Formula & Space group & System & Functional & Remark & Result & experiment \\
\hline
Sb$_2$SSe$_2$ & C2/m & - & LDA & - & atomic volume 25.2 Å^3/atom & - \\
LiInTe$_2$ & P3m1 & - & TASK & - & electron band mass 0.42 m₀ & - \\
RbYS$_2$ & P$\bar{3}$m1 & using the RbScS$_2$ cell parameters & HLE16 & - & calculated band gap E$_g$ 2.79 eV & RbYS2 (R-3m): band gap 4.04 eV (doped, band edge in photoluminescence excitation) \\
SrMgSbH & P3m1 & - & DD-r2SCANH & - & calculated band gap E$_g$ 2.38 eV & - \\
La4TeSe3Cl4 & Fmm2 & - & r2SCAN & doubtful: it includes the strain energy of another functional's geometry & ΔH$_{mix}$ relative to LaSeCl (Pmmn) and LaTeCl (Pmmn) 10.82 meV per atom & - \\
Mg2SeTe & R-3m & -0.5% uniaxial strain along [1-100] & r2SCAN & without LO-TO splitting & highest Γ-point phonon frequency 309 cm^-1 & - \\
WVS2Se2 & P3m1 & - & rVV10 & - & lowest zone-centre optic mode frequency (negative when imaginary) 24.33 cm^-1 & - \\
MnP-type WP & Pnma & (010) plane strained biaxially by +2%, remaining dimensions unchanged & r2SCAN & - & avg. NN distance r$_{NN}$ 2.485 angstrom; minimum distance from P to its nearest neighbors 2.485 angstrom; longest P bond length in the first coordination shell 2.895 angstrom & - \\